- GeOPb₃ in Pm3̄m, keeping the Pb₃SiO lattice: LAK DOS within ~0.2 eV of E_F 0.225 states/eV per atom
- Co₃Fe₅NiPd in Cm, under uniaxial strain of +1.5% in the [010] direction: v2-sregTM DOS within ~0.2 eV of E_F 0.699 states/eV per atom, spin polarization around the Fermi energy -60.84 %, largest atomic spin magnetic moment 2.869 μ_B
- Al₂Ir in Fm3̄m: r2SCAN-L DOS within ~0.2 eV of E_F 0.423 states/eV per atom, mean carrier speed at the Fermi energy 8.431 10⁵ m/s
- Al₇Ti₃ in C2/m, -3.6% biaxial strain parallel to (001): r²SCAN DOS within ~0.2 eV of E_F 0.434 states/eV per atom, E_strain 35.66 meV atom⁻¹, average in-plane normal stress (+ tensile, − compressive) -10.42 GPa
- BaBiS₃ in Pm3̄m: r²SCAN DOS within ~0.2 eV of E_F 0.490 states/eV per atom, modulus of rigidity (Hill average) 28.32 GPa, Young's modulus (Voigt–Reuss–Hill average) 71.83 GPa, second-order elastic constant C11 110.9 GPa, second-order elastic constant C12 22.00 GPa, second-order elastic constant C44 20.78 GPa
- GaNi₄Y₄ in C2/m: r²SCAN DOS within ~0.2 eV of E_F 0.759 states/eV per atom, modulus of rigidity (Hill average) 23.62 GPa, Young's modulus (Voigt–Reuss–Hill average) 65.15 GPa, ν_H 0.379, v_L (polycrystal) 4.370 km s⁻¹, speed of sound (shear waves, polycrystal) 1.929 km s⁻¹
- Al₃PtTi₂ in Cmmm: optB88-vdW DOS within ~0.2 eV of E_F 0.674 states/eV per atom
- L10 titanium aluminide: LDA DOS within ~0.2 eV of E_F 0.919 states/eV per atom, mean carrier speed at the Fermi energy 3.654 10⁵ m/s
- Bi₃In₂Sb in P6̄m2, under uniaxial strain of -4.5% in the [0001] direction: SCAN (remark: doubtful: the k-mesh, or the interpolation on it, may be too coarse) DOS within ~0.2 eV of E_F 0.458 states/eV per atom
- Au₂BaPb₂ in P2₁/m: LDA DOS within ~0.2 eV of E_F 0.474 states/eV per atom
- antiperovskite Co₃CuN: HSE06 DOS within ~0.2 eV of E_F 0.133 states/eV per atom, spin polarization around the Fermi energy -32.56 %, largest atomic spin magnetic moment 1.893 μ_B
- Rh₇Sn in Fm3̄m: LDA DOS within ~0.2 eV of E_F 1.032 states/eV per atom
- Al₄CoPd₃Sr₂ in P4̄m2: MS-PBEl DOS within ~0.2 eV of E_F 0.552 states/eV per atom, spin polarization around the Fermi energy -3.46 %, largest atomic spin magnetic moment 1.167 μ_B
- manganese telluride in P6₃/mmc: WC DOS within ~0.2 eV of E_F 0.448 states/eV per atom, mean carrier speed at the Fermi energy 2.982 10⁵ m/s, largest atomic spin magnetic moment 3.708 μ_B; vs expt.: ordered moment 4.62 μB (for Mn, at 2 K, by neutron diffraction, on a single crystal)
- bismuth diselenide in R3̄m: HSE12s DOS within ~0.2 eV of E_F 0.712 states/eV per atom
- FeGaPt₂ in I4/mmm: PBEsol DOS within ~0.2 eV of E_F 0.812 states/eV per atom, mean carrier speed at the Fermi energy 2.972 10⁵ m/s, spin polarization around the Fermi energy -69.57 %, largest atomic spin magnetic moment 2.892 μ_B, E_MAE (easy axis > 0) -0.653 meV atom⁻¹, magnetocrystalline anisotropy energy density (positive for an easy axis) -7.514 MJ/m³
- MgRh4Al3 in Cmmm, +1% biaxial strain in the (001) plane: MS-PBEl DOS within ~0.2 eV of E_F 0.175 states/eV per atom
- BiCeOS₂ in P4/nmm: rev-vdW-DF2+SOC DOS within ~0.2 eV of E_F 1.680 states/eV per atom, largest atomic spin magnetic moment 0.535 μ_B, maximum magnitude of the site-projected orbital moment 0.804 μ_B
- TaNiGa in Cmcm, -3% biaxial strain in the (010) plane, other dimensions held: PBEsol DOS within ~0.2 eV of E_F 0.428 states/eV per atom, E_strain 36.08 meV atom⁻¹, average in-plane normal stress (+ tensile, − compressive) -14.45 GPa
- ZrGe2 in P6222, on the lattice of TiGe2: OFR2 DOS within ~0.2 eV of E_F 0.390 states/eV per atom
- epsilon-Ti2N in P42/mnm, +1.2% biaxial strain in the (110) plane: r²SCAN DOS within ~0.2 eV of E_F 0.467 states/eV per atom, E_strain 5.048 meV atom⁻¹, average in-plane normal stress (+ tensile, − compressive) 5.571 GPa
- Co₄Ni₃Ru in C2/m: PBEsol DOS within ~0.2 eV of E_F 1.334 states/eV per atom, spin polarization around the Fermi energy -38.82 %, largest atomic spin magnetic moment 1.677 μ_B
- BiCaSSe in R3m: WC DOS within ~0.2 eV of E_F 0.577 states/eV per atom, mean carrier speed at the Fermi energy 4.154 10⁵ m/s
- C₂Ge₂Si₃Ta in P4̄m2: PBEsol (remark: doubtful) DOS within ~0.2 eV of E_F 0.314 states/eV per atom
- CGaMnV in P6̄m2: r²SCAN DOS within ~0.2 eV of E_F 0.349 states/eV per atom, spin polarization around the Fermi energy -37.11 %, largest atomic spin magnetic moment 2.915 μ_B
- In6GaBi in P4/mmm, +3% biaxial strain in the (100) plane: r²SCAN DOS within ~0.2 eV of E_F 0.425 states/eV per atom, average in-plane normal stress (+ tensile, − compressive) 0.190 GPa
- AuSn in P6/mmm: PBEsol (remark: doubtful) DOS within ~0.2 eV of E_F 0.488 states/eV per atom
- Nb3MoRu2 in P4/mmm, -1% biaxial strain in the (001) plane: BEEF-vdW DOS within ~0.2 eV of E_F 0.841 states/eV per atom, E_strain 4.128 meV atom⁻¹, average in-plane normal stress (+ tensile, − compressive) -3.677 GPa
- Br₂La₂Sb in P3̄m1: rev-vdW-DF2 DOS within ~0.2 eV of E_F 0.429 states/eV per atom
- CoIrRu in P3m1, at 12 GPa: optB88-vdW DOS within ~0.2 eV of E_F 1.074 states/eV per atom, spin polarization around the Fermi energy 4.25 %, largest atomic spin magnetic moment 1.270 μ_B
- Al₆Cu₃Pt in P3m1: PBEsol+SOC DOS within ~0.2 eV of E_F 0.285 states/eV per atom
- SiTiV in P4/nmm, keeping the HfVSi lattice: LDA DOS within ~0.2 eV of E_F 0.637 states/eV per atom